DFT results

- Ir1 Li1 Te2 (P-3m1, no. 164), +6.75% shear strain between [11-20] and [1-100]: BEEF-vdW (remark: doubtful: the differences between the cells may be largely numerical noise or rounding; without LO-TO splitting) highest zone-center phonon frequency 317 cm-1
- Cu3 Ga1 (Pm-3m, no. 221): HSEsol (remark: without LO-TO splitting) highest zone-center phonon frequency 230 cm-1
- MoAs2 (C2/m): PET-OMAD-S (machine-learned potential) (remark: without LO-TO splitting) highest zone-center phonon frequency 295 cm-1
- HfNi5 (Cmmm), +1.5% biaxial strain in the (100) plane: r2SCAN (remark: without LO-TO splitting) highest zone-center phonon frequency 259 cm-1
- Rh1 Sn1 Sr1 (P4/nmm, no. 129): HSE06 (remark: without LO-TO splitting) highest zone-center phonon frequency 195 cm-1
- Al5 Co1 La1 (P4/mmm, no. 123), at 3 GPa: MACE-MPA-0 (machine-learned potential) (remark: without LO-TO splitting) highest zone-center phonon frequency 381 cm-1
- Hf2 Mn1 W3 (R-3m, no. 166), on the lattice of Hf2Cr3Mn: HSE06 (remark: without LO-TO splitting) highest zone-center phonon frequency 411 cm-1
- epsilon-indium(II) selenide, +0.5% uniaxial strain along [11-20]: r2SCAN+D3(BJ) (remark: without LO-TO splitting) highest zone-center phonon frequency 228 cm-1; vs expt.: unstrained InSe (P-6m2): highest zone-centre phonon 226 cm⁻¹ (Raman scattering)
- La1 Sc4 (I4/mmm, no. 139), +2.4% uniaxial strain along [001]: SevenNet-l3i5 (machine-learned potential) (remark: without LO-TO splitting) highest zone-center phonon frequency 169 cm-1
- Re1 S8 Sn2 Zr1 (C2/m, no. 12): PET-MAD-S 1.6 (machine-learned potential) (remark: without LO-TO splitting) highest zone-center phonon frequency 386 cm-1
- Cu1 Ir1 La1 (Imma, no. 74): PBEsol (remark: without LO-TO splitting) highest zone-center phonon frequency 239 cm-1
- As1 Cs2 Li4 Sb1 (Pmm2, no. 25): r2SCAN (remark: without LO-TO splitting) highest zone-center phonon frequency 436 cm-1